Calculated properties

Formula, Symmetry, Case, Method, Remark, Result, measured
CoNi2InSb, #156, -, PBEsol, -, atomic volume 15.1 Å³ per atom, -
HfCrN, #129, -, SCAN, -, atomic volume 11.6 Å³ per atom, -
ordered Hf0.5Zr0.5Al, #38, -, TASK, -, mean density of states in a window of roughly ±0.2 eV centred on E_F 0.508 states/eV per atom; average v_F 5.435 10⁵ m/s, -
Nb2AgC, P63/mmc, -, PET-OMat-S (machine-learned potential), -, compression modulus 142 GPa, -
CuNiCo4, #216, -, r²SCAN, without LO-TO splitting, highest optical phonon frequency at Γ 445 cm^-1, -
Au6LiAg, Cmmm, -0.75% uniaxial strain along [010], r²SCAN, -, longest Ag bond length in the first coordination shell 2.901 Å; mean transverse strain ε_trans 0.334 %, -
ordered Ga0.5Al0.5As0.5Sb0.5, #156, at a pressure of 6 GPa, PBEsol, -, atomic volume 23.7 Å³ per atom, -
Ag4SnSb, #12, -, r²SCAN, -, formation energy 0.08 eV per atom, -
SrFe2S4, I4/m, on the lattice of BaFe2S4, HSE06, -, calculated minimum direct band gap 2.827 eV; largest local magnetic moment (spin contribution) 3.692 μ_B, -
Ti2Cr, #63, -, vdW-DF3-opt1, -, mean density of states in a window of roughly ±0.2 eV centred on E_F 1.416 states/eV per atom, -
orthorhombic NiGe, -, "ε_[001] = -1%, uniaxial", r²SCAN, -, atomic volume 13.2 Å³ per atom, unstrained NiGe (Pnma): volume = 13.40 Å³/atom (diffraction)
Ga2S3, #60, -, HSE06, -, calculated E_g 1.64 eV, "Ga2S3 (monoclinic, Cc): band gap = 3.05 eV (single crystal, 300 K, thermoreflectance)"